First-principles data

B1 C2 V1 (space group P6<sub>3</sub>mc) / PET-OMat-S (machine-learned potential) / formation energy per atom 0.4 eV atom⁻¹
C15 ZrV2 (space group Fd-3m), -3.6% biaxial strain in the (001) plane / LDA+SOC / near-Fermi-level density of states (DOS, window half-width ≈ 0.2 eV) 1.827 states/eV per atom
Co10 Ni1 Pd5 (space group Pm) / RPBE / net magnetization 1.3 μB/atom
Ga6P2AsSb3 (space group Pm) / PET-MAD-S 1.6 (machine-learned potential) / Debye temperature Θ<sub>D</sub> from the average sound velocity 301.8 K
ordered In<sub>0.5</sub>Ga<sub>0.25</sub>Al<sub>0.25</sub>N (space group Aem2) / PET-OMat-S (machine-learned potential) / energy difference ΔE with respect to the I-4 ordered configuration 8.239 meV per atom
B4 Co2 Mo1 (space group Immm), -1.5% biaxial strain in the (010) plane / vdW-DF-cx / average volume per atom 8 Å³ per atom; vs expt.: unstrained B4 Co2 Mo1 (Immm): volume = 8.34 Å³/atom (diffraction)
MgI2 (space group R-3m), -0.8% biaxial strain in the (0001) plane / HSE06@PBE / theoretical band gap E<sub>g</sub> 4.1 eV
fcc Fe (space group Fm-3m) / revPBE (remark: not the ground state) / average volume per atom 11 Å³ per atom; vs expt.: volume = 11.89 Å³/atom (diffraction)
Cd4S3Se (space group R-3m) / PBEsol / average volume per atom 20 Å³ per atom
zinc-blende CuCl (space group F-43m), started as zinc blende / PBEsol+D3(BJ) / aggregate shear-wave velocity V<sub>S</sub> 1.108 km/s / Debye temperature Θ<sub>D</sub> from the average sound velocity 142.7 K; vs expt.: transverse speed of sound = 1.456 km/s (zincblende, Hill average from single-crystal stiffnesses, ultrasonic pulse), Debye temperature = 180.4 K (from elastic constants)
In5BN6 (space group P31m) / r²SCAN / CBM effective mass 0.07 m_e
B8 Cr1 Fe1 (space group P2/m) / PBEsol / near-Fermi-level density of states (DOS, window half-width ≈ 0.2 eV) 0.202 states/eV per atom